We ran r2SCAN on Ga substituting for Sn in RbSn2Cl5 (I4/mcm) (12.5% Ga) and found that its calculated largest gap near E$_{F}$ is 1.542 eV and its calculated E$_{LUMO}$ − E$_{HOMO}$ is 1.295 eV.

We ran DD-RSH-CAM on a neutral Cl antisite on the Se site in C$_{3}$Se$_{2}$Cl$_{4}$ (#11) (36-atom cell) (remark: doubtful) and found that its calculated largest gap near E$_{F}$ is 1.958 eV.

When a neutral missing Li atom in SnNiLuLi (#216) (32-atom cell) is calculated with r2SCAN, the calculated largest gap near E$_{F}$ is 0.404 eV and the calculated E$_{LUMO}$ − E$_{HOMO}$ is 0.000 eV.

When a Li dopant on a Na site in elpasolite InNaRb$_{2}$F$_{6}$ (1 in 4) is calculated with DSH, the calculated largest gap near E$_{F}$ is 11.77 eV and the calculated E$_{LUMO}$ − E$_{HOMO}$ is 11.77 eV.

When Sn$_{3}$Ge$_{3}$Se$_{5}$Te (#156) is calculated with r2SCAN, the calculated largest gap near E$_{F}$ is 0.324 eV and the calculated E$_{LUMO}$ − E$_{HOMO}$ is 0.324 eV.

When ScAgZrSe4 (Imma) is calculated with r2SCAN-L, the calculated largest gap near E$_{F}$ is 0.466 eV and the calculated E$_{LUMO}$ − E$_{HOMO}$ is 0.466 eV.

We ran vdW-DF-cx on a Sc dopant on a Hf site in Hf$_{3}$La$_{2}$O$_{9}$ (#197) (1 in 6) and found that its calculated largest gap near E$_{F}$ is 2.743 eV and its calculated E$_{LUMO}$ − E$_{HOMO}$ is 0.000 eV.

In the lab, undoped MoO3 (orthorhombic alpha-MoO3, Pnma) shows a band gap of 3.2 eV. When As substituting for Mo in alpha-MoO3 (Pnma) (25% As) is calculated with evGW0@r2SCAN, the calculated largest gap near E$_{F}$ is 1.823 eV and the calculated E$_{LUMO}$ − E$_{HOMO}$ is 1.823 eV.

We ran AM05 on AgCu2PS4 (Pmn21) and found that its calculated largest gap near E$_{F}$ is 1.170 eV and its calculated E$_{LUMO}$ − E$_{HOMO}$ is 1.170 eV.

We ran B1WC on GaAl3Sb4 (P3m1) and found that its calculated largest gap near E$_{F}$ is 1.194 eV and its calculated E$_{LUMO}$ − E$_{HOMO}$ is 1.194 eV.

We ran HSE06 on S substituting for Se in Sr5Se4Te (I4/m) (1 in 16) and found that its calculated largest gap near E$_{F}$ is 2.922 eV and its calculated E$_{LUMO}$ − E$_{HOMO}$ is 2.922 eV.

When Ge13Si3 (R3m) is calculated with BEEF-vdW, the calculated largest gap near E$_{F}$ is 0.389 eV and the calculated E$_{LUMO}$ − E$_{HOMO}$ is 0.389 eV.

We ran vdW-DF2 on PtCuSr$_{3}$O$_{6}$ (#15) (remark: not the ground state) and found that its calculated largest gap near E$_{F}$ is 1.333 eV and its calculated E$_{LUMO}$ − E$_{HOMO}$ is 0.403 eV.

When neutral interstitial B in Al$_{3}$B$_{5}$N$_{5}$P$_{3}$ (#8) (32-atom cell) is calculated with r2SCAN+D3(BJ) (remark: doubtful), the calculated largest gap near E$_{F}$ is 1.212 eV.

We ran HSE06 on a S dopant on a Cl site (site 3 of 3) in trirhenium nonachloride (ReCl$_{3}$) (#166) (1 in 18) (remark: doubtful: the cells may be in different spin or electronic states, so their differences needn't come from the stated change) and found that its calculated largest gap near E$_{F}$ is 1.311 eV, its calculated E$_{LUMO}$ − E$_{HOMO}$ is 1.311 eV and its largest on-site spin moment is 0.583 μB.

We ran HSE06 on a neutral missing As atom (site 4 of 5) in Al$_{5}$In$_{2}$P$_{2}$As$_{5}$ (#8) (42-atom cell) (remark: doubtful: the run may have ended in a false, metastable or unconverged electronic or spin state) and found that its calculated largest gap near E$_{F}$ is 0.818 eV, its calculated E$_{LUMO}$ − E$_{HOMO}$ is 0.000 eV, its total magnetization of the cell is 0.500 μB and its largest on-site spin moment is 0.058 μB.